First-principles data

With r²SCAN, we obtain for Cu₆Ni₂Al₃GeS₁₂ (space group I4̄) a highest magnetic moment on any atom of 1.28 μB, a Js of 0.00 T, an absolute spin polarisation at the Fermi level of 0.00 % and a FM stabilisation energy against the most favourable competing order of -30 meV per magnetic atom. Calculations on InMoO₃ (space group R32) with r²SCAN+U yield a highest magnetic moment on any atom of 1.74 μB, a Js of 0.00 T and a FM stabilisation energy against the most favourable competing order of -86 meV per magnetic atom. With r²SCAN, we obtain for YScV₂Ge₂ (space group I4mm) a highest magnetic moment on any atom of 1.95 μB, a Js of 0.00 T, an absolute spin polarisation at the Fermi level of 0.00 % and a FM stabilisation energy against the most favourable competing order of -206 meV per magnetic atom. With r²SCAN+rVV10, we obtain for NbP₂Se₆ (space group P1) a highest magnetic moment on any atom of 0.62 μB, a Js of 0.05 T and a FM stabilisation energy against the most favourable competing order of 2 meV per magnetic atom. Calculations on Co₂In₂Si₃ (space group P3̄m1) with r²SCAN (remark: the magnetic order is undecided) yield a highest magnetic moment on any atom of 0.94 μB and a FM stabilisation energy against the most favourable competing order of -3 meV per magnetic atom. With r²SCAN+U+rVV10, we obtain for CaCu₃MnTc₃O₁₂ (space group R3̄) a highest magnetic moment on any atom of 2.80 μB, a Js of 0.17 T and an absolute spin polarisation at the Fermi level of 100 %. Calculations on BaCr₅Fe₃ (space group Amm2) with r²SCAN (remark: the magnetic order is undecided) yield a highest magnetic moment on any atom of 2.95 μB, a Js of 0.00 T and an absolute spin polarisation at the Fermi level of 0.00 %. With r²SCAN, we obtain for Ag₂IrWO₆ (space group R3̄) a highest magnetic moment on any atom of 0.40 μB, a Js of 0.10 T, an absolute spin polarisation at the Fermi level of 87 % and a FM stabilisation energy against the most favourable competing order of 21 meV per magnetic atom. With r²SCAN+U, we obtain for AlRuVO₅ (space group P2/c) (remark: the magnetic order is undecided) a highest magnetic moment on any atom of 0.99 μB, a Js of 0.00 T and an absolute spin polarisation at the Fermi level of 0.00 %. Calculations on La₂MnIrN₄ (space group P2₁/m) with r²SCAN yield a highest magnetic moment on any atom of 2.25 μB, a Js of 0.00 T, an absolute spin polarisation at the Fermi level of 0.00 % and a FM stabilisation energy against the most favourable competing order of -7 meV per magnetic atom. Calculations on VOSe (space group P2₁/m) with r²SCAN+rVV10 (remark: the magnetic order is undecided) yield a highest magnetic moment on any atom of 0.93 μB, a Js of 0.25 T, an absolute spin polarisation at the Fermi level of 33 % and a FM stabilisation energy against the most favourable competing order of 1 meV per magnetic atom. Calculations on manganese diboride (MnB₂) (space group R3̄m) with r²SCAN yield a highest magnetic moment on any atom of 2.10 μB, a Js of 0.00 T, an absolute spin polarisation at the Fermi level of 0.00 % and a FM stabilisation energy against the most favourable competing order of -136 meV per magnetic atom. In experiments on MnB2 (P6/mmm), the ordered moment is 2.6 μB (powder, for Mn, neutron diffraction) and the saturation moment per atom is 0.19 μB (per Mn atom, corrected for Mn3B4 impurity). With r²SCAN, we obtain for Au2ScRuO6 (space group P2/m) a highest magnetic moment on any atom of 1.34 μB, a Js of 0.00 T, an absolute spin polarisation at the Fermi level of 0.00 % and a FM stabilisation energy against the most favourable competing order of -20 meV per magnetic atom. With r²SCAN+U+rVV10, we obtain for FeIn₂GaO₆ (space group Pmma) a highest magnetic moment on any atom of 3.86 μB, a Js of 0.00 T and a FM stabilisation energy against the most favourable competing order of -141 meV per magnetic atom. With r²SCAN+rVV10, we obtain for Al₂TiS₄ (space group I4̄2d) a highest magnetic moment on any atom of 0.67 μB, a Js of 0.00 T, an absolute spin polarisation at the Fermi level of 0.00 % and a FM stabilisation energy against the most favourable competing order of -4 meV per magnetic atom. Calculations on Gd₄MgMnCr₂O₁₂ (space group P1̄) with r²SCAN+U (remark: the magnetic order is undecided) yield a highest magnetic moment on any atom of 6.84 μB, a Js of 1.30 T and a FM stabilisation energy against the most favourable competing order of -9.6 meV per magnetic atom. Calculations on Cr₂InAs₃ (space group P2₁2₁2) with r²SCAN+rVV10 (remark: the magnetic order is undecided) yield a highest magnetic moment on any atom of 3.15 μB, a Js of 0.30 T, an absolute spin polarisation at the Fermi level of 63 % and a FM stabilisation energy against the most favourable competing order of -5 meV per magnetic atom. Calculations on Zr₃Co₃GeSi₂ (space group P6̄2m) with r²SCAN yield a highest magnetic moment on any atom of 1.31 μB, a Js of 0.00 T, an absolute spin polarisation at the Fermi level of 0.00 % and a FM stabilisation energy against the most favourable competing order of -52 meV per magnetic atom. Calculations on SrW5Si3 (space group Pmma) with r²SCAN (remark: the magnetic order is undecided) yield a highest magnetic moment on any atom of 0.08 μB, a Js of 0.01 T, an absolute spin polarisation at the Fermi level of 3 % and a FM stabilisation energy against the most favourable competing order of 1 meV per magnetic atom. With r²SCAN, we obtain for ScVO₃ (space group R3̄) (remark: the magnetic order is undecided) a highest magnetic moment on any atom of 1.51 μB, a Js of 0.00 T and a FM stabilisation energy against the most favourable competing order of 0.0 meV per magnetic atom. With r²SCAN, we obtain for Cr₂Mn₄GeSiC₂ (space group Amm2) a highest magnetic moment on any atom of 2.59 μB, a Js of 0.00 T, an absolute spin polarisation at the Fermi level of 2 % and a FM stabilisation energy against the most favourable competing order of -4 meV per magnetic atom. With r²SCAN+U+rVV10, we obtain for MnSnVO₆ (space group P2₁/c) (remark: the magnetic order is undecided) a highest magnetic moment on any atom of 4.01 μB, a Js of 0.00 T and a FM stabilisation energy against the most favourable competing order of 0.0 meV per magnetic atom. Calculations on DyYbHf (space group Pmmn) with r²SCAN (remark: 4f moments left out; the magnetic order is undecided) yield a highest magnetic moment on any atom of 0.14 μB, a Js of 0.01 T and an absolute spin polarisation at the Fermi level of 10 %. With r²SCAN, we obtain for WMnB (space group Pnma) a highest magnetic moment on any atom of 1.92 μB, a Js of 0.70 T, an absolute spin polarisation at the Fermi level of 12 % and a FM stabilisation energy against the most favourable competing order of 64 meV per magnetic atom. With r²SCAN, we obtain for MgMoCo (space group P6₃/mmc) a highest magnetic moment on any atom of 1.45 μB, a Js of 0.00 T, an absolute spin polarisation at the Fermi level of 0.00 % and a FM stabilisation energy against the most favourable competing order of -180 meV per magnetic atom. Calculations on LaMnHfO₅ (space group P2₁) with r²SCAN+U yield a highest magnetic moment on any atom of 3.35 μB, a Js of 0.00 T and a FM stabilisation energy against the most favourable competing order of -2 meV per magnetic atom. With r²SCAN, we obtain for NbMn₃Ni₅ (space group R3) a highest magnetic moment on any atom of 3.51 μB, a Js of 0.00 T, an absolute spin polarisation at the Fermi level of 0.00 % and a FM stabilisation energy against the most favourable competing order of -123 meV per magnetic atom. Calculations on SnVO3F (space group Pca21) with r²SCAN+rVV10 (remark: the magnetic order is undecided) yield a highest magnetic moment on any atom of 1.48 μB, a Js of 0.34 T and a FM stabilisation energy against the most favourable competing order of 0.0 meV per magnetic atom. Calculations on V₂CrH₆ (space group Immm) with r²SCAN yield a highest magnetic moment on any atom of 2.34 μB, a Js of 0.00 T and an absolute spin polarisation at the Fermi level of 0.00 %. Calculations on Ti3VFe4Sb4 (space group I-42m) with r²SCAN yield a highest magnetic moment on any atom of 2.01 μB, a Js of 0.16 T and an absolute spin polarisation at the Fermi level of 92 %. Calculations on CrBi₃As (space group P1̄) with r²SCAN+rVV10 yield a highest magnetic moment on any atom of 2.89 μB, a Js of 0.00 T, an absolute spin polarisation at the Fermi level of 5 % and a FM stabilisation energy against the most favourable competing order of -105 meV per magnetic atom. With r²SCAN, we obtain for rocksalt vanadium nitride (space group Fm3̄m) a highest magnetic moment on any atom of 1.05 μB, a Js of 0.00 T, an absolute spin polarisation at the Fermi level of 0.00 % and a FM stabilisation energy against the most favourable competing order of -141 meV per magnetic atom.